Simulation summary

Q: What does LDA+SOC give for γ-germanium telluride?
A: The calculated minimum direct band gap is 0.359 eV.

When unstrained CdSe (hexagonal, P63mc) is measured, the band gap is 1.75 eV (293 K).
Task: estimate the HSE06@PBE result for wurtzite cadmium selenide (space group P6_3mc, #186) (-1.5% [0001] uniaxial strain).
Answer: calculated minimum direct band gap 1.481 eV

Task: estimate the HSE06@PBE result for Ba3 Nb4 Pb3 S16 (space group C2/m, #12).
Answer: calculated minimum direct band gap 2.631 eV

In the lab, unstrained CdGa2O4 (Fd-3m) shows a band gap of 3.5 eV (powder, diffuse reflectance).
Task: estimate the HSE06@PBE result for spinel cadmium gallate (space group Fd-3m, #227) (+2% [110] uniaxial strain).
Answer: calculated minimum direct band gap 2.974 eV